DFT results

Y4TeS2 (Cmcm); r2SCAN+rVV10; volume per atom: 24.5 Å3/atom
LaBO3 (Pnma); hybrid DFT (HSE06); high-frequency dielectric constant: 3.39; lowest optical phonon frequency at Γ: 99 1/cm; ω_max(Γ) with LO–TO splitting: 1420 1/cm
Th2S3-type Ti2O3 (Pnma), neutral titanium-site vacancy, Ti-rich; r2SCAN+rVV10; E_f: 3.93 eV
SrMo2O4(AsO4)2 (P2_1/c); DFT (r2SCAN); elastic shear modulus: 33 GPa; Young's modulus of elasticity: 84 GPa
CaY5(20-1) (Cm); DFT-LDA; surface energy: 1.05 J/m2
Cu (Fm-3m), no spin; DFT (r2SCAN); volume per atom: 11.4 Å3/atom; vs observed: Cu (Fm-3m): volume 11.81 Å³/atom (diffraction)
MnCoGe (Pnma); DFT (r2SCAN); density: 7.95 g/cm3; formation energy with respect to competing phases: 22 meV/atom; energy of cohesion: 4.15 eV atom⁻¹; electronic DOS g(EF): 0.16 per eV per atom
NbIBr3(011) (Immm); the study of adsorption in HSE06+D4 (starting from r2SCAN+rVV10's structures); H* adsorption energy ΔE_ads (hybrid DFT, HSE06+D4): 0.44 eV
Pb16Zn4HfTi3Nb8O48(021) (Cm); DFT (r2SCAN); surface energy: 0.91 J/m2
Bi3InTe6 (R3m); hybrid DFT (HSE06); calculated Eg^dir: 0.96 eV
CaRh3Si2(101) (Imma); DFT (r2SCAN); surface energy: 1.75 J/m2
C6H6ON2S2 (P2_1/c); r2SCAN+rVV10; net magnetic moment μ: 0.00 Bohr magnetons per atom